Simulation summary

## Sr2ZrSnO6 (P4/mcc)
PBEsol results
volume: 13.5 Å3/atom

## Hf$_{2}$TiVO$_{8}$ (Cmm2)
MACE-MPA-0 (machine-learned potential) results
volume: 11.7 Å3/atom

## molybdenum mononitride (P6$_{3}$/mmc), -4.5% uniaxial strain along [0001]
PBE results
volume: 9.9 Å3/atom
observed: unstrained MoN (P63mc): volume = 10.01 Å³/atom (diffraction)

## tin monoxide (Pmn2$_{1}$)
r2SCAN+rVV10 results
volume: 19.0 Å3/atom
observed: SnO (P4/nmm): volume = 17.46 Å³/atom (diffraction)

## Ta$_{2}$VMn (P2/m), +2% biaxial strain in the (001) plane
LDA results
volume: 14.6 Å3/atom

## PdNi$_{6}$AgIn$_{4}$ (Pmm2)
PET-OMAD-S (machine-learned potential) results
volume: 16.2 Å3/atom

## PtNi$_{3}$ (P2/m)
PBE results
volume: 12.5 Å3/atom

## CuAu-ordered GaAlN2 (P-4m2)
WC results
volume: 11.2 Å3/atom